First-principles data

DFT (PBEsol) predicts that lead(II) zirconate (PbZrO₃) in Amm2, No. 38 has a lattice constant a of 4.115 Å, a lattice constant b of 5.861 Å, a lattice constant c of 5.996 Å, a density of 7.955 g/cm³, a mean distance to the nearest neighbour of 2.093 Å and a shortest distance from Pb to its first shell of neighbours of 2.348 Å. As measured, it has a = 4.134, b = 5.89, c = 5.897 Å (diffraction, on the paper's own axes). As measured, PbZrO3 (Pbam) has a density of 8.3 g/cm³.

DFT (PBE) gives hexagonal gadolinium sesquioxide in P-3m1, No. 164 a lattice constant a of 3.744 Å, a lattice constant c of 5.961 Å, a density of 8.320 g/cm³ and a mean distance to the nearest neighbour of 2.326 Å. When Gd2O3 (Ia-3) is measured, the density is 7.61 g/cm³.